When PbSi4C5 (I-4m2) is calculated with r²SCAN (remark: without LO-TO splitting), the top zone-centre optical mode is 873 1/cm. We ran GGA-PBEsol on In$_3$AlSbPAs$_2$ (No. 8) (remark: without LO-TO splitting) and found that its top zone-centre optical mode is 361 1/cm. When Ca4Mg2BiAsSb2 (Pm) is calculated with HSE (remark: without LO-TO splitting), the top zone-centre optical mode is 296 1/cm. We ran PET-OMat-S (machine-learned potential) on Ti$_2$Mo$_2$Pt (No. 139) (remark: without LO-TO splitting) and found that its top zone-centre optical mode is 296 1/cm. As measured, unstrained Si (diamond, Fd-3m) has a highest zone-centre phonon of 520.2 cm⁻¹ (single crystal, 298 K, Raman scattering). When open-framework elemental silicon (Si24) (shear strain of +3.38% between the [010] and [001] directions) is calculated with GFN1-xTB (tight binding) (remark: without LO-TO splitting), the top zone-centre optical mode is 476 1/cm. When Mg$_2$GaSn (No. 139) is calculated with HSE (remark: without LO-TO splitting), the top zone-centre optical mode is 224 1/cm. Experiment gives unstrained CsAuF6 (R-3) a highest zone-centre phonon of 640 cm⁻¹ (powder, infrared absorption). When CsAuF$_6$ (cesium hexafluoroaurate(V)) (No. 166) (ε$_{biax}$ = +1% in the (0001) plane) is calculated with HSE (remark: without LO-TO splitting), the top zone-centre optical mode is 640 1/cm. We ran SevenNet-l3i5 (machine-learned potential) on InCdVBr$_6$ (No. 149) (same cell size and shape as InMnVBr$_6$) (remark: without LO-TO splitting) and found that its top zone-centre optical mode is 216 1/cm. When SbNO (No. 24) is calculated with r²SCAN (remark: without LO-TO splitting), the top zone-centre optical mode is 866 1/cm. When δ-AuSn (No. 194) is calculated with GGA-PBEsol (remark: without LO-TO splitting), the top zone-centre optical mode is 163 1/cm. We ran GGA-PBEsol on Ba$_3$SrNb$_2$O$_9$ (No. 164) (remark: without LO-TO splitting) and found that its top zone-centre optical mode is 820 1/cm. We ran DFT-LDA on Sn4STe3 (R-3m) (remark: without LO-TO splitting) and found that its top zone-centre optical mode is 187 1/cm. We ran PET-MAD-S 1.6 (machine-learned potential) on GePb$_2$Si$_2$C$_4$Sn (No. 1) (ε_[001] = -1%, uniaxial) (remark: without LO-TO splitting) and found that its top zone-centre optical mode is 737 1/cm. When NaMgBN2 (I-4m2) is calculated with GGA-PBEsol (remark: without LO-TO splitting), the top zone-centre optical mode is 1682 1/cm. We ran r²SCAN on Cs2ZrCl6 (P-3m1) (+0.5% uniaxial strain along [1-100]) (remark: without LO-TO splitting) and found that its top zone-centre optical mode is 320 1/cm. We ran MACE-MPA-0 (machine-learned potential) on K$_3$GaP$_2$O$_8$ (No. 12) (remark: without LO-TO splitting) and found that its top zone-centre optical mode is 1076 1/cm. When omega-Zr (P6/mmm) is calculated with DFT-LDA (remark: without LO-TO splitting), the top zone-centre optical mode is 148 1/cm. We ran r²SCAN on Ba$_3$S$_2$Se (No. 164) (remark: without LO-TO splitting) and found that its top zone-centre optical mode is 231 1/cm. When KIBr$_2$ (No. 166) is calculated with PBEsol+D4 (remark: without LO-TO splitting), the top zone-centre optical mode is 171 1/cm. When CrZnAl2 (I-4m2) (on the lattice of WZnAl2) is calculated with HISS (remark: without LO-TO splitting), the top zone-centre optical mode is 337 1/cm. When Rb$_2$Cu$_2$HfS$_4$ (No. 21) (ε_[001] = -1.5%, uniaxial) is calculated with GGA-PBEsol (remark: without LO-TO splitting), the top zone-centre optical mode is 383 1/cm. We ran revPBE0 on CdZn$_3$S$_3$Te (No. 8) (remark: without LO-TO splitting) and found that its top zone-centre optical mode is 297 1/cm. We ran HSE on WPd$_3$ (No. 139) (+2% strain along the [110] axis, no transverse cell relaxation) (remark: without LO-TO splitting) and found that its top zone-centre optical mode is 232 1/cm. We ran EAM (force field) on Ti$_2$PtNiAl$_2$ (No. 187) (remark: without LO-TO splitting) and found that its top zone-centre optical mode is 319 1/cm. We ran GGA-PBEsol on Al$_3$B$_2$As$_5$ (No. 44) (ε$_{biax}$ = +1.5% in the (100) plane) (remark: without LO-TO splitting) and found that its top zone-centre optical mode is 581 1/cm. When Hg$_3$S$_2$Te (No. 119) is calculated with r²SCAN (remark: without LO-TO splitting), the top zone-centre optical mode is 245 1/cm. When TaIrZn (No. 44) (same cell size and shape as TaIrAu) is calculated with SevenNet-0 (machine-learned potential) (remark: doubtful: it relaxed to a cell whose proportions differ from the given one's by over 8%; without LO-TO splitting), the top zone-centre optical mode is 175 1/cm. In the lab, unstrained NiWO4 (monoclinic wolframite, P2/c) shows a highest zone-centre phonon of 892 cm⁻¹ (single crystal, 300 K, polarized Raman scattering). When NiWO4 (P2/c) (+1% biaxial strain in the (001) plane) is calculated with SevenNet-0 (machine-learned potential) (remark: not the ground state; without LO-TO splitting), the top zone-centre optical mode is 819 1/cm. We ran r²SCAN on 2H-barium nickel trioxide (ε$_{biax}$ = +1% in the (0001) plane) (remark: without LO-TO splitting) and found that its top zone-centre optical mode is 645 1/cm. When LaPtGe$_2$As (No. 107) is calculated with GGA-PBEsol (remark: without LO-TO splitting), the top zone-centre optical mode is 226 1/cm. When SrSn$_2$ (No. 164) is calculated with SG4 (remark: without LO-TO splitting), the top zone-centre optical mode is 161 1/cm. We ran GGA-PBEsol on TaRuAs (No. 216) (remark: without LO-TO splitting) and found that its top zone-centre optical mode is 247 1/cm.